[HSE06 hybrid DFT] Li₂In₂STe₃ in C2, No. 5: a-axis length = 13.62 Å, unit cell dimension b = 6.352 Å, unit cell dimension c = 6.224 Å
[r2SCAN+D3(BJ)] Mo₂V₂S₇Se in P1, No. 1: a-axis length = 3.183 Å, unit cell dimension b = 5.528 Å, unit cell dimension c = 12.51 Å
[DFT (PBEsol)] GeTe2 in I-42d: a-axis length = 5.832 Å, unit cell dimension c = 11.19 Å, D_calc = 5.720 g/cm3, mean distance to the closest neighbouring atom = 2.611 Å, shortest interatomic distance = 2.611 Å
[r2SCAN meta-GGA] TaZn3 in P63/mmc, Mn substituting for Ta (site 2 of 2), 1 in 12: a-axis length = 5.510 Å, unit cell dimension c = 8.895 Å, ⟨d⟩ from the doped site to its 12 NNs = 2.708 Å, volume change per atom = -0.349 %
[r2SCAN meta-GGA] ordered Mg₀.₅Hg₀.₅Te in C2/c, No. 15: a-axis length = 7.552 Å, unit cell dimension b = 5.015 Å, unit cell dimension c = 14.16 Å, conventional-cell β = 99.33 °
[DFT (PBEsol)] Zr₃Co₈In in P3m1, No. 156, zirconium-site hafnium (next to 12 Co and 4 Zr), 11.1% Hf: a-axis length = 4.806 Å, unit cell dimension c = 7.888 Å, ⟨d⟩ from the doped site to its 16 NNs = 2.851 Å, volume change per atom = -0.120 %
[r2SCAN meta-GGA] CaAu₄Cd₂ in I4/mmm, No. 139: a-axis length = 7.152 Å, unit cell dimension c = 5.558 Å [expt.: a = 7.107, c = 5.502 Å (single crystal, single-crystal X-ray diffraction)]
[r2SCAN meta-GGA] BaGa₄O₇ in Pmn2₁, No. 31, gallium-site lead (site 2 of 2), 1 in 16: a-axis length = 13.36 Å, unit cell dimension b = 5.218 Å, unit cell dimension c = 5.017 Å, ⟨d⟩ from the doped site to its 4 NNs = 2.208 Å, volume change per atom = 2.166 %
[r2SCAN meta-GGA] K₂InBiCl₆ in R3, No. 146, potassium-site strontium (site 2 of 2), 1 in 8: a-axis length = 7.659 Å, unit cell dimension c = 20.18 Å, ⟨d⟩ from the doped site to its 6 NNs = 2.914 Å, volume change per atom = 0.334 %
[r2SCAN meta-GGA] Mg₈Ag₆Sn in R3̄, No. 148: a-axis length = 8.027 Å, unit cell dimension c = 16.92 Å, D_calc = 5.068 g/cm3, mean distance to the closest neighbouring atom = 2.793 Å, shortest interatomic distance = 2.777 Å
[r2SCAN meta-GGA] Ga5Al3As4Sb4 in Cm: a-axis length = 27.40 Å, unit cell dimension b = 4.184 Å, unit cell dimension c = 7.240 Å, conventional-cell β = 95.00 °
[DFT (PBEsol)] Cr₂GaN in P6₃/mmc, No. 194, chromium-site aluminum, 1 in 16 (remark: doubtful): a-axis length = 2.875 Å, unit cell dimension c = 12.25 Å, ⟨d⟩ from the doped site to its 3 NNs = 1.973 Å, volume change per atom = 1.652 %
[r2SCAN meta-GGA] Ti3Cu3O in Fd-3m, Al substituting for Cu (12-fold site), 1 in 12: a-axis length = 11.18 Å, ⟨d⟩ from the doped site to its 12 NNs = 2.652 Å, volume change per atom = 0.695 %
[DFT (PBEsol)] Co4Pt5Zn in P4/mmm: a-axis length = 2.690 Å, unit cell dimension c = 18.19 Å
[r2SCAN meta-GGA] delafossite LaCuO2 in R-3m, As substituting for Cu, 1 in 8: a-axis length = 3.855 Å, unit cell dimension c = 17.05 Å, ⟨d⟩ from the doped site to its 2 NNs = 2.009 Å, volume change per atom = 1.103 %
[DFT (PBEsol)] Sc₃RhAl₃Sn₂, thin film exposing the (101̄0) face, about 12 Å thick (on the ordered crystal's own axes): a-axis length = 4.113 Å, unit cell dimension b = 6.937 Å, mean distance to the closest neighbouring atom = 2.674 Å, distance between the outermost atomic planes = 10.37 Å
[r2SCAN meta-GGA] Ga₃BP₂Sb₂ in Cm, No. 8: a-axis length = 6.816 Å, unit cell dimension b = 3.936 Å, unit cell dimension c = 13.19 Å, D_calc = 5.008 g/cm3, mean distance to the closest neighbouring atom = 2.291 Å, mean interatomic distance between boron and its 4 nearest neighbouring atoms = 2.286 Å
[r2SCAN meta-GGA] ZrRuGe in Pnma, No. 62: a-axis length = 6.528 Å, unit cell dimension b = 4.169 Å, unit cell dimension c = 7.412 Å, D_calc = 8.722 g/cm3, mean distance to the closest neighbouring atom = 2.609 Å, mean interatomic distance between ruthenium and its 4 nearest neighbouring atoms = 2.505 Å
[r2SCAN meta-GGA] BaPb₂S₃ in P3̄m1, No. 164, sulfur-site phosphorus (next to 3 Ba and 3 Pb), 8.33% P: a-axis length = 4.333 Å, unit cell dimension c = 10.58 Å, ⟨d⟩ from the doped site to its 6 NNs = 3.045 Å, volume change per atom = -0.296 %
[r2SCAN meta-GGA] Na₃Sn₂F₆Cl in R3̄c, No. 167, sodium-site lead (site 2 of 2), 1 in 6: a-axis length = 5.859 Å, unit cell dimension c = 42.32 Å, ⟨d⟩ from the doped site to its 6 NNs = 2.624 Å, volume change per atom = 1.995 %
[r2SCAN meta-GGA] ilmenite-type ZnSiO₃ in R3̄, No. 148, silicon-site titanium, 1 in 8: a-axis length = 4.793 Å, unit cell dimension c = 13.77 Å, ⟨d⟩ from the doped site to its 6 NNs = 1.942 Å, volume change per atom = 1.912 %
[r2SCAN meta-GGA] Au₄AgZn₂Al in R3̄m, No. 166: a-axis length = 4.488 Å, unit cell dimension c = 22.37 Å
[r2SCAN meta-GGA] ZrTi2Ni9 in C2/m, Mo substituting for Ti, 1 in 6: a-axis length = 8.860 Å, unit cell dimension b = 5.114 Å, unit cell dimension c = 6.960 Å, ⟨d⟩ from the doped site to its 12 NNs = 2.554 Å, volume change per atom = 0.211 %
[DFT (PBEsol)] tetragonal Fe₂B in I4/mcm, No. 140: a-axis length = 5.008 Å, unit cell dimension c = 4.179 Å, D_calc = 7.761 g/cm3, mean distance to the closest neighbouring atom = 2.124 Å, shortest interatomic distance = 2.090 Å [expt.: a = 5.109, c = 4.248 Å (CuAl2 type), density 7.3 g/cm³ (tetragonal)]